DFT results

formula, space group, system, theory, remark, result, experiment
O6 Pb1 Te1 Ti1, P312, -, SevenNet-0 (machine-learned potential), -, compression modulus 84 GPa, -
S3 Se3 Te2 W4, P1, -, r²SCAN+D3(BJ), -, hole effective mass (harmonic mean over directions) 0.860 m0; maximum zone-centre vibrational frequency of the computational cell 398.6 cm⁻¹; mixing energy relative to W2S3Te and W2Se3Te in the Cm structure 10.55 meV/atom, -
Cs2 I1 N3, P4/mbm, -, SevenNet-l3i5 (machine-learned potential), -, single-crystal elastic constant C44 4.76 GPa; Poisson's ratio (Voigt–Reuss–Hill average) 0.298; polycrystalline longitudinal sound velocity 2.414 km/s; transverse elastic wave velocity in the polycrystal 1.295 km/s; Debye temperature derived from elastic moduli 136.0 K, -
Nb3Ru, Fm-3m, at 5 GPa, CHGNet 0.3.0 (machine-learned potential), -, mean atomic volume 16.6 A^3/atom, -
Rb2SCl6, Fm-3m, +0.5% uniaxial strain along [111], HSE06, -, calculated VBM–CBM gap 2.86 eV, -
Ti2TaNbC4, P2/m, -, HSE06, -, calculated VBM–CBM gap 0.00 eV, -
Ag1 Ga2 Li1 Te4, I-42m, -, PBEsol, -, hole effective mass (harmonic mean over directions) 0.183 m0; Hill-averaged shear modulus G_H 14.87 GPa; E_VRH 39.55 GPa; single-crystal elastic constant C11 51.63 GPa; single-crystal elastic constant C12 34.81 GPa, -
Br1 Cl3 K1 Na2 Tl1, Pm, "biaxial ε_∥ = +1.5%, (001) plane", PBEsol, -, minimum optical phonon frequency ω_min at the Γ point (imaginary modes negative) 46.64 cm⁻¹, -
Mg2 O6 Sn1 Ti1, R3, -, PBEsol, -, conduction-band effective mass 0.78 m0, -
P1 S3 Tl1, Immm, fixed CsPS3 cell, LDA, -, calculated VBM–CBM gap 1.73 eV, -
Mo1 N1 Zr1, P4/nmm, -, WC, -, calculated VBM–CBM gap 0.00 eV, -
BaLaNO, R3m, +1% biaxial strain in the (10-10) plane, HSE06, -, c-axis length 19.22 Å; D_calc 6.358 g/cc; mean nearest-neighbour distance 2.564 Å; min. O–1NN distance 2.617 Å; maximum distance from O to its first-shell neighbors 2.791 Å; strain component in the direction normal to (10-10) -0.913 %, -
Ba1 Bi1 Cu1 Se3, P21/m, -, HSEsol, -, calculated E_g^dir 1.538 eV, -
B2 VRu, Pm-3m, "biaxial ε_∥ = +2%, (110) plane", HSE06, -, mean atomic volume 13.3 A^3/atom, unstrained VRu (Pm-3m): volume 13.50 Å³/atom (diffraction)
Ag2 Br4 In1 Na1, P2/m, fixed K2NaInBr4 cell, HSE06, -, calculated E_g^dir 3.323 eV, -
As4 Ga2 Mg1 Sn1, I-42m, -, EV93, -, calculated VBM–CBM gap 0.85 eV, -
Ni1 Pt2 W1, I4/mmm, fixed TaPt2Ni cell, r²SCAN, -, calculated VBM–CBM gap 0.00 eV, -
Ga1 Mg3, I4/mmm, -, r²SCAN, -, "near-Fermi-level density of states (DOS, window half-width ≈ 0.2 eV) 0.378 states/eV per atom; mean Fermi speed 10.36 10⁵ m/s", -
Bi3 Br1 O4, P4/mmm, -, r²SCAN+D4, -, static ε_r 35.7, -
Ga2 Ir1 Ru1 Sr1, I-4m2, -, r²SCAN, -, D_calc 9.008 g/cc; mean nearest-neighbour distance 2.643 Å; length of lattice vector a 4.292 Å; c-axis length 10.42 Å; mean distance between the strontium site and the 18 closest atoms 3.407 Å, -
Ga2 Po1 S4, I4/m, -, PBEsol, -, calculated VBM–CBM gap 1.53 eV, -
LiCu2BiS4, I-42m, "+1.5% biaxial strain in the (001) plane, other dimensions held", HSE06, doubtful, calculated VBM–CBM gap 0.26 eV, -
SrZn2GaSi, I4mm, "+2.4% uniaxial strain along [100], other dimensions held", r²SCAN, without LO-TO splitting, highest-frequency Γ mode without LO–TO splitting 305 cm⁻¹, -
In3Ga2As4Sb, R3m, -, CAM-B3LYP, -, calculated E_g^dir 1.321 eV, -